{"compound": "calcium selenate", "space_group": "Cmcm, orthorhombic", "method": "PBEsol", "electron effective mass m* [m0]": 0.59}
{"compound": "hexagonal zinc monoselenide", "system": "+3% (0001) biaxial strain", "method": "PBE", "lowest zone-centre optic mode frequency (negative when imaginary) [cm-1]": 53.27}
{"compound": "GaAlN2", "space_group": "Pmn21", "system": "+2.4% uniaxial strain along [100], other dimensions held", "method": "WC", "electron effective mass m* [m0]": 0.23}
{"compound": "HfS2Se2Ti", "system": "two-dimensional (2D) nanosheet, +1.5% uniaxial strain along the shortest lattice vector", "method": "r²SCAN", "unit-cell edge length a [Å]": 3.664, "b-axis lattice constant [Å]": 6.218, "average nearest-neighbor distance [Å]": 2.507, "vertical distance between the top and bottom atoms [Å]": 2.962, "minimum first-shell coordination distance d_min of S [Å]": 2.457, "longest S bond length in the first coordination shell [Å]": 2.514}
{"compound": "InS2Se2V", "space_group": "Cm, monoclinic", "system": "+1.5% uniaxial strain parallel to [001]", "method": "PBE+D3(BJ)", "magnetic moment [Bohr magnetons per atom]": 0.3}
{"compound": "SnTe", "space_group": "Pnma", "method": "PBE+rVV10L", "calculated energy gap [eV]": 0.2, "expt.": "SnTe (rock salt, Fm-3m): band gap = 0.18 eV"}
{"compound": "KO6ScZr2", "space_group": "I-42m, tetragonal", "system": "fixed KScTi2O6 cell", "method": "PBEsol", "average nearest-neighbor distance [Å]": 2.044, "mean Zr-site bond distance (CN = 6) [Å]": 1.986}
{"compound": "BiSb3Se3Te3", "space_group": "Cm, monoclinic", "method": "PBE+D3(BJ)", "unit-cell edge length a [Å]": 19.65, "b-axis lattice constant [Å]": 4.179, "length of lattice vector c [Å]": 7.238, "density [g/cm³]": 6.723, "average nearest-neighbor distance [Å]": 2.887, "β (conventional cell) [degrees]": 97.09}
{"compound": "Al2NP", "space_group": "P3m1, trigonal", "system": "[0001], [1-100] shear strain component = +4.5%", "method": "PET-OMat-S (machine-learned potential)", "remark": "without LO-TO splitting", "highest-frequency Γ mode without LO–TO splitting [cm-1]": 625}
{"compound": "rutile-type ZrO2", "space_group": "P42/mnm", "system": "+1.2% biaxial strain in the (001) plane", "method": "PBE", "strain energy per atom [meV per atom]": 3.709, "average in-plane normal stress (+ tensile, − compressive) [GPa]": 3.676}
{"compound": "Ag4La2LiMg", "space_group": "P4/mmm, tetragonal", "method": "r²SCAN", "ΔEf [eV per atom]": -0.2}
{"compound": "rutile-type tungsten(IV) oxide", "method": "PBEsol", "volume per atom [Å³ per atom]": 11, "expt.": "WO2 (P21/c): volume = 11.09 Å³/atom (diffraction)"}